Simulation summary

At the DFT (PBE) level, monoclinic Cu3In2AlO6 (space group C2/m, no. 12) shows a calculated direct band gap of 1.305 eV.
According to B3LYP, a (010)-oriented monoclinic Cu2GeS3 surface (17.0 Å film) has a calculated direct band gap of 1.537 eV. Experiment gives bulk Cu2GeS3 (Cc) a band gap of 1.59 eV (exciton photoluminescence).